[G0W0 with spin-orbit coupling] PbS3SeSr3 [#221]: theoretical band gap Eg = 1.4 eV
[HSE06] CaO4Rh2 [#91]: theoretical band gap Eg = 3.3 eV
[HSE06] NaCaTi2W2Co4GeAs5 [Pm]: theoretical band gap Eg = 0.8 eV
[r2SCAN+rVV10] Cu3BeTe4 [I-42m]: theoretical band gap Eg = 0.0 eV
[HSE06] S2Sb2Se [#160]: theoretical band gap Eg = 0.7 eV [experiment: S2Sb2Se (alloy, Pnma): band gap = 1.42 eV (film, optical transmission)]
[HSE06] CdCuScTe4Tl2 [#156]: theoretical band gap Eg = 0.9 eV
[r2SCAN+rVV10] CsI3Mg [#194]: theoretical band gap Eg = 3.6 eV [experiment: band gap = 4.8 eV (CsNiCl3 type, approximate value)]
[HSE06] Tm3Ag3Sb4 [I-43d] (remark: 4f levels left out): theoretical band gap Eg = 1.0 eV
[HSE06] Bi2Ca6Si [#14]: theoretical band gap Eg = 0.5 eV
[r2SCAN] Al2F7In [#26]: theoretical band gap Eg = 2.6 eV
[r2SCAN] SnTa4TiW4 [#160]: theoretical band gap Eg = 0.0 eV
[HSE06] Ba2InNpS6 [#14]: theoretical band gap Eg = 1.0 eV
[r2SCAN] Cu3Fe3Ni2 [#123]: theoretical band gap Eg = 0.0 eV
[r2SCAN+rVV10] HgSb2 [P-3m1]: theoretical band gap Eg = 0.0 eV
[DD-r2SCANH with spin-orbit coupling] Sc2TeO6 [P42/mnm]: theoretical band gap Eg = 5.4 eV
[r2SCAN] MgPdRhSb [#129]: theoretical band gap Eg = 0.0 eV